DFT results

Ga3PAs2 (P3m1, No. 156), under uniaxial strain of +1.5% in the [0001] direction by r2SCAN => mean atomic volume 22.1 Å³/atom
MgCd2S3 (Immm, No. 71) by PET-OMat-S (machine-learned potential) => mean atomic volume 19.9 Å³/atom
hcp Re by r2SCAN => mean atomic volume 14.7 Å³/atom; vs experimental value: volume 14.71 Å³/atom (diffraction)
ZnGeO3 (Amm2, No. 38), under uniaxial strain of +1% in the [010] direction by SevenNet-l3i5 (machine-learned potential) => mean atomic volume 14.9 Å³/atom
YRhH6 (R-3m) by LDA => mean atomic volume 7.7 Å³/atom
CdI2-type SiS2 (P-3m1, No. 164), under uniaxial strain of +1.5% in the [11-20] direction by r²SCAN+D3(BJ) => mean atomic volume 18.2 Å³/atom; vs experimental value: unstrained SiS2 (I-42d): volume 21.34 Å³/atom (diffraction)
ScZr2Si (I-4m2) by PET-OMAD-S (machine-learned potential) => mean atomic volume 19.3 Å³/atom
Fe6Co4NiPd (C2/m, No. 12) by r2SCAN (remark: doubtful: it relaxed to a cell whose proportions differ from the given one's by over 8%) => mean atomic volume 11.9 Å³/atom
VNb2 (I4/mmm) by HISS => mean atomic volume 16.3 Å³/atom
ordered Rb0.5K0.5AuSe0.5S0.5 (Amm2, No. 38), biaxially strained by +0.5% in the (001) plane by r²SCAN+SOC => mean atomic volume 30.5 Å³/atom
GaAl2PAs2 (I-4m2, No. 119), under uniaxial strain of +1% in the [001] direction by GFN1-xTB (tight binding) => mean atomic volume 22.2 Å³/atom
Li2TiN2 (P-3m1) by r2SCAN => mean atomic volume 8.7 Å³/atom
CsYHgBr6 (P312, No. 149), external pressure of 3 GPa by PBEsol => mean atomic volume 33.1 Å³/atom
Cs2AgAuTe2 (P-6m2, No. 187), under uniaxial strain of +1% in the [0001] direction by PET-OMat-S+D3(BJ) (machine-learned potential) => mean atomic volume 36.8 Å³/atom
YTlGeBr6 (P312, No. 149) by r2SCAN => mean atomic volume 36.2 Å³/atom
ordered BeSnP1.5Sb0.5 (C2, No. 5) by r2SCAN => mean atomic volume 21.7 Å³/atom